Computed values

## FePdBe2 (I4/mmm)
r2SCAN results
average volume per atom: 11 A^3/atom

## HgSr$_2$As$_2$ (Pmmn)
an independent-particle absorption spectrum (r²SCAN+rVV10, shifted to HSE06's gap) results
E(α = 1 μm⁻¹): 0.82 eV
independent-particle electronic dielectric constant: 11.21
spread of the absorption onset energy E$_{onset}$ between polarisations: 0.98 eV
Δn(1310 nm): 1.118
refractive index at 1310 nm: 3.57
calculated blueshift of the optical absorption onset from the electronic band gap: 0.25 eV

## Bi$_2$La$_4$S$_9$ (Pnma)
r²SCAN, of the electrons alone, at long wavelengths results
birefringence Δn: 0.054
optical refractive index: 2.926

## layered LiFeO2 (R-3m)
r²SCAN+U results
enthalpy of formation: -1.9 eV atom⁻¹
measured: LiFeO2 (cubic, Fm-3m): formation enthalpy = -769 kJ/mol (298 K)

## rubidium graphite (RbC$_8$) (P6/mmm)
r2SCAN results
maximum phonon frequency ω$_{max}$ at the Gamma point (no NAC): 1400 cm⁻¹
lowest optical phonon frequency: 52 cm⁻¹
rms vibrational wavenumber: 928 cm⁻¹
measured: RbC8 (Fddd): highest zone-centre phonon = 1490 cm⁻¹ (4 K, Raman)

## barium strontium neptunium nitride BaSrNp2N6 (I222)
HSE06 with spin-orbit coupling results
calculated band gap: 1.1 eV

## BiSbAsF$_9$ (C2)
r2SCAN results
average volume per atom: 16 A^3/atom

## ilmenite-type SnTiO$_3$
r²SCAN+rVV10 results
average electron effective mass: 1.87 m₀